Calculated properties

SevenNet-0+D3(BJ) (machine-learned potential) run on Ag2MnWO6 (R3) finished: shear modulus (Hill average) = 14.53 GPa, Young's modulus (Hill average) = 41.47 GPa, elastic constant C11 = 157.6 GPa, elastic constant C12 = 92.14 GPa, elastic constant C13 = 69.86 GPa, elastic constant C33 = 105.3 GPa
DFT-PBEsol run on Mg5Sn2 (C2/m) finished: volume = 22.5 Å³/atom
DFT-r2SCAN run on MgScZr (I4mm) finished: density of states within about 0.2 eV of the Fermi level = 0.797 states/eV per atom, mean Fermi velocity = 2.685 10⁵ m/s, shear modulus (Hill average) = 35.86 GPa, Young's modulus (Hill average) = 89.83 GPa, elastic constant C11 = 111.5 GPa, elastic constant C12 = 27.29 GPa
PET-OMat-S (machine-learned potential) run on InAl3N3As (Cm), on the lattice of InAl3N3P finished: shear modulus (Hill average) = 34.51 GPa, Young's modulus (Hill average) = 93.11 GPa, Poisson's ratio (Hill average) = 0.349, longitudinal speed of sound in a polycrystal = 5.927 km/s, transverse speed of sound in a polycrystal = 2.853 km/s, elastic Debye temperature = 384.6 K
TM run on WZ InAs finished: formation energy = -0.17 eV/atom; vs expt.: InAs (F-43m): formation enthalpy = -58.6 kJ/mol, or -0.304 eV/atom (298 K)
DFT-PBEsol run on Mg2TiNbIr2Zn2 (P-4m2) finished: density of states within about 0.2 eV of the Fermi level = 0.627 states/eV per atom, shear modulus (Hill average) = 53.83 GPa, Young's modulus (Hill average) = 144.9 GPa, elastic constant C11 = 250.8 GPa, elastic constant C12 = 80.03 GPa, elastic constant C13 = 138.5 GPa
DFT-r2SCAN run on Rb2CuBr7 (I4/mmm) (remark: doubtful) finished: hole mass (harmonic mean over directions) = 5.239 m_e
DFT-PBEsol run on MnFe5Al4 (P4/mmm) finished: volume = 11.3 Å³/atom
MACE-MPA-0 (machine-learned potential) run on AgCu (R-3m), +0.75% uniaxial strain along [0001] finished: energy relative to the unstrained cell = 0.341 meV/atom, uniaxial stress, positive in tension = 0.955 GPa
DFT-PBEsol run on ScCoTiSi2 (C2/m) finished: formation energy = -0.86 eV/atom
DFT-HSE06 run on Ag2CaGe (Fm-3m) finished: computed band gap = 0.00 eV
DFT-PBEsol run on Fe2Co3PtNi2 (Cmmm) (remark: without LO-TO splitting) finished: highest zone-center phonon frequency = 276 cm-1
HSE06+D3 run on SO2 (Aea2), +1% uniaxial strain along [010] finished: lattice constant a = 6.078 Å, lattice constant b = 6.014 Å, lattice constant c = 6.261 Å, density = 1.859 g/cm³, mean distance to the nearest neighbour = 1.423 Å, shortest distance from S to its first shell of neighbours = 1.423 Å; vs expt.: SO2 (Aea2): a = 6.07, b = 5.94, c = 6.14 Å (143 K, diffraction, on the paper's own axes); unstrained SO2 (phase not stated): density = 1.9 g/cm³
PBEsol+DMFT run on Fe2CoB2 (P4/mbm) finished: largest lasting moment of a d shell in the paramagnet = 0.892 μB, largest instantaneous moment of a d shell = 1.900 μB, mass enhancement of the quasiparticles = 2.329
DFT-PBEsol run on MgLa3Ru (Pm-3m) finished: formation energy = -0.11 eV/atom
PET-MAD-S 1.6 (machine-learned potential) run on YInF6 (R-3) (remark: without LO-TO splitting) finished: highest zone-center phonon frequency = 595 cm-1
mBEEF run on La2Zn2SiGe (P-6m2) finished: density of states within about 0.2 eV of the Fermi level = 0.629 states/eV per atom
DFT-PBEsol run on GaAl3P3Bi (R3m) finished: lowest optical phonon at the zone centre (negative if imaginary) = 70.75 cm⁻¹
HSEsol run on LiMgLa2Co2Si4 (C222) finished: largest spin moment on one atom = 1.850 μB
GW (G0W0@PBEsol) run on Zn6STe5 (P3m1), +1.5% biaxial strain in the (10-10) plane finished: computed band gap = 1.17 eV
DFT-HSE06 run on Ni2AgCu5 (C2/m), +2% uniaxial strain along [001] finished: computed band gap = 0.00 eV
DFT-r2SCAN run on Ta2FeSi2 (P4/mbm) finished: volume = 14.1 Å³/atom
PBEsol+DMFT run on V3Se4 (P-1), +1.5% uniaxial strain along [001], other dimensions held finished: computed band gap = 0.00 eV
PET-OMat-S (machine-learned potential) run on Fe14CoPb (Cmmm) (remark: without LO-TO splitting) finished: highest zone-center phonon frequency = 343 cm-1